Calculated properties

At the r²SCAN level, CsKPdC₂ [P4₁2₁2] shows a ΔEf of -0.03 eV per atom.
At the HSE06+D3 level, copper(I) nitrate (CuNO₃) [Pnma] shows a ΔEf of -0.22 eV per atom.
At the r²SCAN level, Li3In3Ge2 [P63/mcm] shows a ΔEf of -0.12 eV per atom.
At the HSEsol level, Cd₂ZnGaSi₂As₅S [P1] shows a ΔEf of -0.34 eV per atom.
According to r²SCAN, BeAlAsTe [P63mc] has a ΔEf of -0.53 eV per atom.
At the r²SCAN level, BaCaCu4O8 [Cmmm] shows a ΔEf of -1.42 eV per atom.
At the r²SCAN level, Co₄Si₃O₁₂ [I-42d] shows a ΔEf of -1.98 eV per atom.
At the r²SCAN level, YGa [Cmcm] shows a ΔEf of -0.77 eV per atom. In the lab, YGa (Cmcm) shows a formation enthalpy of -140 kJ/mol (powder, high-temperature direct synthesis calorimetry).
At the r²SCAN level, gallium vanadate (GaVO₄) [P3₁21] shows a ΔEf of -2.31 eV per atom.
According to HSEsol, LaZn₃Sb₃ [R-3] has a ΔEf of -0.49 eV per atom.
At the r²SCAN level, CoNi2Pt [P4/mmm] shows a ΔEf of -0.09 eV per atom.
According to r²SCAN, Co3CuAl4Si2 [P-3m1] has a ΔEf of -0.41 eV per atom.
According to HSE06+D3, AgAlGeTe₄ [I-4] has a ΔEf of -0.24 eV per atom.
At the r²SCAN level, La₃Rh₆Ir₃SiB₅ [P-62m] shows a ΔEf of -0.73 eV per atom.
According to vdW-DF-cx, HfNb₃S₈ [P2/m] has a ΔEf of -1.23 eV per atom.
At the r²SCAN level, Zr₆RuSi₂ [P-62m] shows a ΔEf of -0.60 eV per atom.